We ran EAM (force field) on CoAg₈ (I4/mmm, No. 139) (remark: not the ground state) and found that its mean atomic volume is 16.4 Å³ per atom. We ran DFT-r2SCAN on Cr₃V₃Ge₂ (Pmm2, No. 25) and found that its lattice parameter a is 4.627 Å, its unit cell dimension b is 4.632 Å, its unit-cell edge length c is 4.630 Å, its crystallographic density D_x is 7.599 g cm⁻³ and its average nearest-neighbour interatomic distance is 2.375 Å. When MoScCa₂O₆ (C2/m, No. 12) is calculated with MS-PBEl (remark: doubtful), the ΔE_f is -2.77 eV/atom. When ScTiNi2 (P4/mmm) is calculated with DFT (LDA) (remark: doubtful: it includes the strain energy of another functional's geometry), the ΔE_f is -0.45 eV/atom. We ran WC on YNi2Ga (P63/mmc) (-4.5% biaxial strain in the (0001) plane) and found that its average DOS within approximately ±0.2 eV of the Fermi level is 0.618 states/eV per atom. When CuAgSi4Sb6 (Cm) is calculated with SG4, the mean atomic volume is 26.9 Å³ per atom. When TiIn2AlO6 (R3) is calculated with WC, the average DOS within approximately ±0.2 eV of the Fermi level is 0.478 states/eV per atom, the spin polarization P close to the Fermi level is 90.93 % and the highest spin magnetic moment among all atomic sites is 0.603 Bohr magnetons. We ran DFT-HSE06 on Zn₄ScHf (P6₃mc, No. 186) and found that its mean atomic volume is 16.8 Å³ per atom. We ran WC on VKCs₂Br₆ (Fm3̄m, No. 225) (spin-restricted) and found that its mean atomic volume is 34.7 Å³ per atom. When AlGaN2 (P3m1) is calculated with HSE06@PBE, the computed bandgap is 4.10 eV. When Ti4Ru2Fe4Ir2Zn3Ga (Fmm2) (at 6 GPa) is calculated with GAM (remark: doubtful), the average DOS within approximately ±0.4 eV of the Fermi level is 0.891 states/eV per atom, the spin polarization P close to the Fermi level is -60.73 % and the highest spin magnetic moment among all atomic sites is 2.429 Bohr magnetons. When AlCoNb (P6̄2m, No. 189) is calculated with SevenNet-l3i5 (machine-learned potential) (remark: doubtful: it relaxed to a cell whose proportions differ from the given one's by over 8%), the ΔE_f is -0.46 eV/atom. When C₁₈H₂₄N₂O₄ (P1̄, No. 2) is calculated with rVV10, the mean atomic volume is 8.5 Å³ per atom. When it is measured, the volume is 9.02 Å³/atom (93 K, diffraction). We ran DFT-PBEsol on Zn2Sn2BiAsSb2 (P1) (+2.4% uniaxial strain along [001]) and found that its mean atomic volume is 30.5 Å³ per atom. When Co₅Rh₄ (I4/mmm, No. 139) is calculated with PET-OMat-S (machine-learned potential), the mean atomic volume is 12.4 Å³ per atom. We ran DFT-HSE06 on AlIrZrSr (F4̄3m, No. 216) and found that its computed bandgap is 1.18 eV. When Ga2Al8P4Sb5As (C2) (-1% biaxial strain in the (001) plane) is calculated with DFT-r2SCAN, the hole conductivity effective mass (directional harmonic mean) is 0.235 mₑ, the strain energy E_s is 1.757 meV per atom and the mean in-plane stress (negative in compression) is -1.129 GPa. When ScNbRuIn (P4mm) (+1.6% uniaxial strain along [100], other dimensions held) is calculated with DFT-PBEsol, the average DOS within approximately ±0.2 eV of the Fermi level is 0.804 states/eV per atom, the mean Fermi speed is 2.384 10⁵ m/s, the strain energy E_s is 3.320 meV per atom and the tension-positive uniaxial stress is 3.843 GPa. When LaInS2 (R-3m) is calculated with DFT-HSE06, the computed bandgap is 2.18 eV. When Ag₃Cd (P6₃/mmc, No. 194) (+1.5% biaxial strain parallel to (0001), zero out-of-plane strain) is calculated with CHGNet 0.3.0 (machine-learned potential), the strain energy E_s is 3.371 meV per atom and the mean in-plane stress (negative in compression) is 1.870 GPa. When CuSbAs (P2₁3, No. 198) (at a pressure of 1 GPa) is calculated with MS1, the average DOS within approximately ±0.4 eV of the Fermi level is 0.395 states/eV per atom. When Ba₂Ge₂AsP₃ (C2, No. 5) (uniaxially strained by +1.6% along [001], zero transverse strain) is calculated with PET-OMat-S (machine-learned potential), the strain energy E_s is 2.012 meV per atom and the tension-positive uniaxial stress is 1.457 GPa. When TlCs₂Cl₅ (I4mm, No. 107) (+1.5% uniaxial strain parallel to [110]) is calculated with r2SCAN0, the mean atomic volume is 36.9 Å³ per atom. As measured, unstrained TlCs2Cl5 (Pnma) has a volume of 32.49 Å³/atom (diffraction). When CdRb₄As₂ (R3̄m, No. 166) (using the K₄CdAs₂ cell parameters) is calculated with LAK, the effective mass of electrons is 0.27 mₑ.